First-principles data

HgCdSTe(11-20) slab (P3m1), 6.5 Å thick film
functional: LDA
mean distance to the nearest neighbour: 2.519 Å
distance between the film's outermost nuclei: 4.913 Å
shortest distance between two atoms: 2.420 Å

BeLiAs(100) slab (P4/nmm), 9.4 Å thick film
functional: PET-MAD-S 1.6+D3(BJ) (machine-learned potential)
surface energy: 0.94 J/m2

antimony(III) selenide (Pnma), neutral V_Sb center (5-fold site), 40 atoms/cell
functional: PBE+D3(BJ)
mean outward shift of the defect site's first shell of neighbours: -0.067 Å
largest shift of a host atom: 0.597 Å

CdCaGeP2(11-20) slab (P63mc), 4.0 Å thick film
functional: GGA-PBEsol
mean distance to the nearest neighbour: 2.435 Å
distance between the film's outermost nuclei: 2.467 Å
shortest distance between two atoms: 2.260 Å

PtCdPb, (110) film, about 9 Å thick, with Li for the outermost Cd
functional: revPBE
remark: doubtful
density of states within about 0.2 eV of the Fermi level: 0.510 states/eV per atom

TiNbAl6 (Cmmm)
functional: AM05
remark: doubtful: it includes the strain energy of another functional's geometry
formation energy: -0.42 eV/atom

Zn6S5Se (P3m1), Cd_Zn center (site 2 of 6), substitution level 1/18
functional: HSE06@PBE
theoretical widest gap near the Fermi level: 2.474 eV
theoretical gap between filled and empty levels: 2.474 eV

Sn2Pb3Se4Te (I4mm), neutral Te-on-Pb antisite (next to 2 Se and 4 Te), 30-atom cell
functional: LDA
remark: doubtful: the moment doesn't fit the electron count, so bands are partly filled on this k-mesh
net spin moment of the cell: 0.840 μB
largest spin moment on one atom: 0.237 μB

SnGeO4(010) slab (Cmmm), 9.8 Å thick film
functional: HSE06@PBE
theoretical smallest direct gap: 2.509 eV

BiSbSTe2 (R3m), ultrathin sheet, 2 monolayers
functional: PBE+D3(BJ)
remark: doubtful
electron affinity: 5.45 eV

CdAl (R-3m), (10-10) surface, 6.0 Å film
functional: GGA-PBEsol
surface energy: 0.75 J/m2

tungsten diselenide, ultrathin sheet
functional: GGA-PBE
ionization potential: 5.00 eV

W3TeS5, ultrathin sheet
functional: GGA-PBEsol
highest zone-centre vibration of the computed cell: 421.9 cm⁻¹

Bi2Sb2STe5(010) slab (Cm), 4.3 Å thick film
functional: GGA-PBEsol
ionization potential: 4.80 eV

AuAg3Mg4 (Im-3m), neutral Mg_Ag center, 64 atoms/cell
functional: r2SCAN+D3(BJ)
density of states within about 0.4 eV of the Fermi level: 0.268 states/eV per atom

Pt2GeSi (P21/c)
functional: PET-OMAD-S (machine-learned potential)
lowest optical phonon at the zone centre (negative if imaginary): 11.47 cm⁻¹

Hg2TeSe (P-4m2)
functional: r²SCAN
energy of mixing from HgTe and HgSe in the F-43m structure: 11.12 meV/atom

GaMg2Li (Fm-3m), Al_Li center, substitution level 1/8
functional: PET-OMat-S (machine-learned potential)
substitution energy: 0.76 eV

WMo3P4Br4, ultrathin sheet
functional: PW91
remark: doubtful: it includes the strain energy of another functional's geometry
formation energy: -0.16 eV/atom

Sc2AlN3 (P-3m1), (10-10) surface, 8.1 Å film
functional: GGA-PBEsol
ionization potential: 3.97 eV

MoP, (10-10) film, about 8 Å thick, with C for the outermost P
functional: GGA-PBE
theoretical band gap: 0.00 eV

cubic aluminum arsenide, neutral As_Al center, 32 atoms/cell
functional: GGA-PBEsol
mean outward shift of the defect site's first shell of neighbours: 0.132 Å
largest shift of a host atom: 0.132 Å

CoLiF4 (P21/c)
functional: PBE0
remark: not the ground state
theoretical widest gap near the Fermi level: 4.745 eV
theoretical gap between filled and empty levels: 4.745 eV
largest spin moment on one atom: 3.172 μB
expt.: ordered moment 3.62 μB (for Co, 2 K, neutron powder diffraction)

TaScC2(11-20) slab (R-3m), 7.9 Å thick film
functional: GGA-PBEsol
surface energy: 3.44 J/m2

Fe4CoPtNi2 (P4/mmm), B substituting for Ni (next to 8 Fe and 4 Pt), 1 in 8
functional: SevenNet-0 (machine-learned potential)
substitution energy: 2.12 eV

carbon, N_C center in a sheet, substitution level 1/32
functional: GGA-PBEsol
remark: doubtful: the moment doesn't fit the electron count, so bands are partly filled on this k-mesh
net spin moment of the cell: 0.556 μB
largest spin moment on one atom: 0.036 μB

TiCr2Mo3N6 (P-31m)
functional: MACE-MPA-0 (machine-learned potential)
formation energy: -0.65 eV/atom

InSc3N4 (Cmmm)
functional: GGA-PBEsol
lattice constant a: 6.347 Å
lattice constant b: 9.066 Å
lattice constant c: 3.199 Å

Hf2GeSi3N8 (Pm)
functional: GGA-PBE
mean distance from Hf to its 4 nearest neighbours: 2.048 Å

half-Heusler BiCoZr(110) slab, 4.4 Å thick film
functional: HSE03
electron affinity: 3.49 eV

CoGa, slab cut parallel to the (110) plane, around 12 Å in thickness
functional: GGA-PBE
lattice constant a: 2.883 Å
lattice constant b: 4.077 Å
mean distance to the nearest neighbour: 2.457 Å
height between the outermost atoms: 10.59 Å

ZnCdSeTe (P3m1), neutral V_Zn center, 36 atoms/cell
functional: GGA-PBEsol
mean outward shift of the defect site's first shell of neighbours: -0.179 Å
largest shift of a host atom: 0.262 Å